First-principles data

RbSeH (P4/nmm, No. 129); a fit to the RPA's screening (on r2SCAN's bands); screening parameter: 1.18 Å⁻¹
Sc6CoTe2 (P-62m); r2SCAN+rVV10, from the Fermi surface; ⟨ω_p⟩: 2.18 eV
C3N4 (I-42m, No. 121); r2SCAN; static dielectric constant: 7.1
cubic Cs3Sb; HSE06; ion-clamped dielectric constant: 6.41; lowest optical phonon frequency at Γ: 37 cm-1; highest Γ-point phonon frequency including LO–TO splitting: 86 cm-1
Sc2Sn3S7 (C2/m, No. 12); r2SCAN+rVV10, averaged at 300 K; ⟨m_h*⟩: 1.84 m_e
HgGaBSe4 (I-4, No. 82); GW (G0W0@r2SCAN); calculated VBM–CBM gap: 2.36 eV
As2O3Te2Cl8 (P-43m); r2SCAN+rVV10; E_form: -0.92 eV atom⁻¹
Pt6HgIn5 (Imm2, No. 44), pair: Hg In; PET-MAD, in a cluster expansion on structures that the potential relaxed and DFT didn't; fraction of antisite defects at 1000 K (ML potential cluster expansion): 83.3 %; ordering energy from an MLIP-based cluster expansion: 2 meV per atom
ScRuSb (Pnma, No. 62); r2SCAN; ΔE vs. competing phases: 51 meV per atom; DOS at E_F: 0.21 per eV per atom
α-LiN3; HSE06; static dielectric constant: 12.2
orthorhombic LaGaO3; HSE06; average volume per atom: 11.8 Å³ per atom; vs expt.: volume 11.74 Å³/atom (diffraction)
HgIn2S2 (P-3m1); r2SCAN+rVV10 with independent particles and HSE06's gap, where absorption reaches 1 per μm (remark: by direct transitions alone, 0.37 eV above the indirect gap); photon energy at which the absorption coefficient reaches 1 μm⁻¹: 1.62 eV